Simulation summary

Compound  Space group  System  Method  Remark  Result  lab value
monoclinic CaTiOF4  P2_1/c  -  r²SCAN  -  calculated energy gap 4.40 eV  -
tetragonal Rb2SnI2Br4  I4/m  -  r²SCAN+rVV10  -  electron band mass 0.43 m_e  -
tetragonal lithium tetrachloroiodate  P4/n  -  r²SCAN+D4  -  volumetric mass density 2.89 g/cc; energy relative to competing phases 17 meV atom⁻¹  -
Zr2Be2SiB  Pmmn  -  a learned potential, on a structure that the potential relaxed and DFT didn't  -  mean atomic volume of the structure optimised with a machine-learned potential and not with DFT 12.93 Å3/atom; MLIP formation energy (MLIP-relaxed structure, no DFT relaxation) -0.698 eV/atom; ML-potential decomposition energy (negative if stable, structure relaxed by the potential and not by DFT) 28 meV atom⁻¹  -
orthorhombic CaSbS2Br  Pnma  -  r²SCAN  -  magnetic moment 0.00 μB per atom  -
berlinite (aluminum orthophosphate)  P3_121  -  r²SCAN  -  high-frequency dielectric constant 2.36  electronic permittivity = 2.35 (along c, optical value quoted from Weber's handbook)
RbK(IO3)2  R3  -  r²SCAN  -  ΔHf -0.95 eV/atom  -
tetragonal KInTe2  I4/mcm  -  r²SCAN+rVV10  -  frequency of the lowest Γ-point optical mode 52 cm⁻¹; highest optical phonon frequency for q → 0 including the nonanalytic term 190 cm⁻¹  -
double perovskite lanthanum zinc titanate  -  -  GW (G₀W₀@r²SCAN)  -  calculated energy gap 5.00 eV  band gap = 3.9 eV (powder, diffuse reflectance)
cinnabar (mercuric sulfide)  -  -  HSE06 with spin-orbit coupling  -  single-axis share of the spin texture at the conduction band minimum in HSE06 64 %; HSE06 spin splitting at the conduction band minimum 2 meV; HSE06 band-gap energy (SOC included) 2.13 eV; valence-band-edge spin splitting calculated with HSE06 54 meV; αR (CBM, HSE06) 0.17 eV Å; overall proportion of CBM spin polarization along one axis from HSE06 64 %  band gap = 2.1 eV (cinnabar (alpha), direct)
rhombohedral Hg3In2Se6  R3  -  r²SCAN+rVV10  -  electron band mass 0.09 m_e  -
cubic Mo3Sb  Pm-3n  -  PBE  -  magnetic moment 0.00 μB per atom  -
monoclinic Ca3SbH(BH4)2  P2_1  gap: HSE06, wavelength: 589, thickness: 500  r²SCAN with independent particles and HSE06's gap, at 589 nm  -  sub-direct-gap refractive index n(589 nm) 2.34; Δn at 589 nm (for hν < direct Eg) 0.030  -
orthorhombic ScCrB4  Cmmm  -  PBE  -  mean atomic volume 9.0 Å3/atom  -
tetragonal RbTlI2  P4/mmm  -  r²SCAN+rVV10  -  volumetric mass density 5.78 g/cc; energy relative to competing phases 11 meV atom⁻¹; cohesion energy 2.71 eV/atom  -
Zr3InN  Imma  -  PBEsol  -  ΔHf -0.97 eV/atom  -
cubic sodium tetrathioantimonate  -  -  PBEsol  -  magnetic moment 0.00 μB per atom  -
PdV2O6  P-1  -  r²SCAN  -  volumetric mass density 4.90 g/cc; energy relative to competing phases 16 meV atom⁻¹; cohesion energy 5.43 eV/atom  -
monoclinic ZnAl2SiP4  Pc  -  r²SCAN+rVV10  -  mean atomic volume 19.6 Å3/atom  -
cubic Rb2LiYF6  Fm-3m  -  HSE06  -  magnetic moment 0.00 μB per atom  -
triclinic In3Sn4P3S4  P1  -  r²SCAN+rVV10  without LO-TO splitting  top zone-centre optical mode 345 cm⁻¹  -
trirutile LiNbWO6  -  -  r²SCAN  without LO-TO splitting  top zone-centre optical mode 974 cm⁻¹  -
HfZr  Pmma  -  r²SCAN  -  mean atomic volume 22.9 Å3/atom  -
orthorhombic MgRhH  Pmma  -  r²SCAN  -  ρel-ph (T = 300 K, lowest-resistivity direction) 9.24 μΩ·cm  -